Q: What does PBEsol give for BaCuSnF₆ (barium copper tin fluoride) [No. 5]?
A: The magnetic moment is 0.11 μ_B/atom.

Task: estimate the LDA result for ordered GaP₀.₂₅As₀.₇₅ [No. 38].
Answer: calculated smallest direct gap 0.518 eV
In the lab, GaP0.25As0.75 (alloy, F-43m) shows a band gap of 1.72 eV (film, photoluminescence).

Q: What does HSE06 give for TiPdSi (titanium palladium silicide) [No. 186] (remark: without LO-TO splitting)?
A: The highest phonon wavenumber at q = 0 (without LO–TO splitting) is 344 1/cm.

Q: What does SevenNet-0 (machine-learned potential) give for Pb₂SnZnTe₄ (lead tin zinc telluride) [No. 166]?
A: The E_form is -0.34 eV per atom.

Task: estimate the PBEsol result for the Zr-Mo compound Zr₆Mo [No. 148].
Answer: near-Fermi-level density of states (DOS, window half-width ≈ 0.2 eV) 1.218 states/eV per atom

Q: What does B3PW91 give for FrNa₂LiCu₂P₂ [No. 12]?
A: The calculated electronic band gap is 1.81 eV.

Task: estimate the PBEsol result for NbCo8 [I4/mmm].
Answer: V/N 11.0 Å3/atom

Q: What does r2SCAN+D4+SOC give for SiCl₂F₃I [No. 64]?
A: The harmonic mean of the directional hole effective masses is 1.437 m0.

Q: What does PET-OMat-S (machine-learned potential) give for high-temperature cubic Ni₃Sn?
A: The E_form is -0.13 eV per atom.
As measured, Ni3Sn (MgCd3 type, P63/mmc) has a formation enthalpy of -24.6 kcal/mol (298 K).

Task: estimate the r²SCAN result for CsAg3F6 [Cmmm] (remark: doubtful).
Answer: c lattice constant 3.637 Å

Task: estimate the HSE06 result for the Lu-Cu-Zn-Ag compound Lu₆Cu₂ZnAg₃ [No. 107].
Answer: E_form -0.31 eV per atom

Task: estimate the MACE-MPA-0 (machine-learned potential) result for the Mn-Ag compound Mn₂Ag [No. 139] (remark: not the ground state).
Answer: E_form 0.27 eV per atom

Q: What does LDA give for molybdenum diarsenide (MoAs₂) [No. 12] (+2% biaxial strain parallel to (010))?
A: The near-Fermi-level density of states (DOS, window half-width ≈ 0.2 eV) is 0.405 states/eV per atom.

Task: estimate the HSE12s result for V₅Se₂S₂ [No. 12] (+3.6% biaxial (001) strain at constant perpendicular cell length).
Answer: calculated electronic band gap 0.00 eV

Task: estimate the r²SCAN result for AgAlSe2 [P-4m2] (-3% biaxial strain in the (001) plane).
Answer: V/N 23.9 Å3/atom
When unstrained AgAlSe2 (I-42d) is measured, the volume is 23.83 Å³/atom (diffraction).

Q: What does r2SCAN-L give for ordered In₀.₇₅Ga₀.₂₅Sn [No. 65] (remark: doubtful: the k-mesh, or the interpolation on it, may be too coarse)?
A: The near-Fermi-level density of states (DOS, window half-width ≈ 0.2 eV) is 0.498 states/eV per atom.

Q: What does PBEsol give for Fe5Pt4Mn [P4/mmm]?
A: The near-Fermi-level density of states (DOS, window half-width ≈ 0.2 eV) is 0.767 states/eV per atom, the spin polarization around the Fermi energy is 5.38 % and the largest atomic spin magnetic moment is 2.989 Bohr magnetons.

Q: What does r²SCAN give for Ru5Co2Ni5 [C2/m] (on the lattice of Fe5Co2Ni5)?
A: The near-Fermi-level density of states (DOS, window half-width ≈ 0.4 eV) is 1.101 states/eV per atom, the spin polarization around the Fermi energy is -6.03 % and the largest atomic spin magnetic moment is 1.679 Bohr magnetons.

Q: What does r²SCAN give for alpha-Ga4GeO8 [C2/m] (-1.5% uniaxial strain along [010])?
A: The E(ε) − E(0) is 2.541 meV/atom and the uniaxial tensile stress (negative in compression) is -4.781 GPa.

Q: What does r²SCAN give for LuIn₃C₃ (lutetium indium carbide) [No. 194]?
A: The electron effective mass is 0.08 m0.

Task: estimate the LDA result for the Co-Mn-Fe-Ga compound Co₈Mn₃FeGa₄ [No. 221] (remark: doubtful: it includes the strain energy of another functional's geometry).
Answer: E_form -0.22 eV per atom

Q: What does optB88-vdW give for NiPtO4 [P-3m1] (remark: doubtful: the gap is so narrow that the bands may be inverted)?
A: The harmonic mean of the directional hole effective masses is 2.721 m0.

Q: What does r2SCAN+rVV10 give for C₁₀H₇F₂N₃O [No. 2] (P = 0.5 GPa) (remark: doubtful)?
A: The electron effective mass is 9.05 m0.

Task: estimate the optB86b-vdW result for ordered Hf₀.₅Zr₀.₂₅Ti₀.₂₅N [No. 47].
Answer: near-Fermi-level density of states (DOS, window half-width ≈ 0.2 eV) 0.370 states/eV per atom